Computed values

With EAM (force field), we obtain for tetragonal Ti₆Ni₃AgAl₂ in I4mm, #107 an average volume per atom of 15.9 Å3/atom.
With r2SCAN meta-GGA, we obtain for a slab model of the (101) surface of LaOBr (thickness of about 14 Å, with substitution of the outermost La by Y) a theoretical smallest direct gap of 4.131 eV.
With HSE06 hybrid DFT, we obtain for a (100)-oriented surface of tetragonal SrZn₂AlSi in I4mm, #107 (film 4.2 angstroms in thickness) an electronic density of states near the Fermi level (within about 0.2 eV) of 0.359 states/eV per atom.
With GGA-PBEsol, we obtain for a slab model of the (100) surface of CrB (thickness of about 9 Å, with substitution of the outermost Cr by Ta) a ⟨dNN⟩ of 1.948 Å, a vertical distance between the top and bottom atoms of 7.624 Å and a substituent–host nearest-neighbor distance in the film of 2.263 Å.
With r2SCAN meta-GGA, we obtain for the (11-20) surface of MgSc4AgZn2 in R-3m (9.6 Å film) an electronic density of states near the Fermi level (within about 0.2 eV) of 0.987 states/eV per atom.
Calculations on a neutral Zn-on-Al antisite in tetragonal Zn₃Al in I4/mmm, #139 (32-atom supercell, Zn-rich conditions) with GGA-PBEsol yield a defect formation energy of 0.10 eV.
Calculations on Se incorporated on the F sublattice (2-fold site) in monoclinic BaYF₅ in C2/c, #15 (on 1 of 20 sublattice sites) with HLE17 yield a total magnetization of the cell of 1.011 μ_B and a largest on-site spin moment of 0.584 μ_B.
With r2SCAN meta-GGA, we obtain for P incorporated on the Se sublattice (6-fold site) in orthorhombic SrCaMnSe₃ in Cmcm, #63 (on 1 of 18 sublattice sites) (remark: not the ground state) a total magnetization of the cell of 29 μ_B and a largest on-site spin moment of 4.321 μ_B.
With r2SCAN-L, we obtain for B4P3N in Imm2 an electron effective mass m* of 0.41 m_0.
With GGA-PBEsol, we obtain for Mg incorporated on the Ag sublattice in trigonal AgZn₇Ga₄ in P3̄m1, #164 (on 1 of 4 sublattice sites) an energy of substitution of -0.17 eV.
With r2SCAN meta-GGA, we obtain for Sr incorporated on the Rb sublattice in rhombohedral RbNa₂Au₃Bi₂ in R3̄m, #166 (on 1 of 4 sublattice sites) an energy of substitution of -0.38 eV.
Calculations on Hf incorporated on the Zr sublattice in CrB-type ZrAl (on 1 of 12 sublattice sites) with r2SCAN+SOC (remark: doubtful: it includes the strain energy of another functional's geometry) yield an energy of substitution of 0.15 eV.
With v2-sregTM, we obtain for cubic Ru₃Pt₅Al₈ in Pm3̄m, #221 (remark: doubtful) a R(589 nm) of 46.17 %, an optical constant n at 589 nm of 2.650 and a 589 nm extinction coefficient of 2.524.
With r2SCAN+D3(BJ)-ATM, we obtain for monoclinic Nb₃Te₅Se in Cm, #8 an average volume per atom of 26.6 Å3/atom.
Calculations on trigonal GeP in P3̄m1, #164 with r2SCAN+D3(BJ) (remark: doubtful: it relaxed to a cell whose proportions differ from the given one's by over 8%) yield an average volume per atom of 21.7 Å3/atom. As measured, GeP (C2/m) has a volume of 20.75 Å³/atom (90 K, diffraction).
With r2SCAN meta-GGA, we obtain for a (001)-oriented surface of orthorhombic AcBr₂I in Cmcm, #63 (film 9.5 angstroms in thickness) a theoretical smallest direct gap of 3.849 eV.
Calculations on the (110) surface of Zr5MoRh4 in P4/mmm (4.7 Å film) with r2SCAN meta-GGA (remark: doubtful) yield an electronic density of states near the Fermi level (within about 0.2 eV) of 0.893 states/eV per atom.
Calculations on S incorporated on the C sublattice (site 1 of 4) in trigonal Hf₅ZrC₄N₂ in P3m1, #156 (on 1 of 16 sublattice sites) with PET-OMAD-S (machine-learned potential) yield an energy of substitution of 0.71 eV.
Calculations on monoclinic BaSeAsPO₈ in Cm, #8 with GGA-PBEsol yield a mean electronic dielectric constant ε∞ of 4.018 and a long-wavelength index of refraction (isotropic average) of 2.004.
Calculations on In incorporated on the Sr sublattice (6-fold site) in rhombohedral Sr₄MoO₆ in R3̄c, #167 (on 1 of 16 sublattice sites) with GGA-PBEsol yield an electronic density of states near the Fermi level (within about 0.4 eV) of 0.298 states/eV per atom, a spin polarization P close to the Fermi level of 73.00 %, a total magnetization of the cell of 8.998 μ_B and a largest on-site spin moment of 1.292 μ_B.
Calculations on tetragonal La₃ZnIn₂ in P4/mmm, #123 with WC yield a formation energy per atom of -0.40 eV atom⁻¹.
Calculations on a (001)-oriented surface of orthorhombic Ti₅VRh₆ in Immm, #71 (film 12.1 angstroms in thickness) with PET-OMAD-S (machine-learned potential) yield a surface energy per unit area of 2.21 J/m2.
Calculations on a (110)-oriented surface of monoclinic Sr₈RhAu₂ in C2/m, #12 (film 7.6 angstroms in thickness) with r2SCAN meta-GGA yield a WF of 2.60 eV.
Calculations on the neutral Rb vacancy in monoclinic Rb₂Ag₂ZrSe₂Te₂ in C2, #5 (36-atom supercell, elemental reference states) with PET-OMat-S (machine-learned potential) yield a defect formation energy of 2.32 eV.